r2SCAN+U run on VO (R-3m) finished: theoretical energy band gap = 1.78 eV
r2SCAN+rVV10 run on indium monotelluride-I finished: theoretical energy band gap = 0.00 eV [experiment: band gap = 0.22 eV (polycrystal, optical absorption)]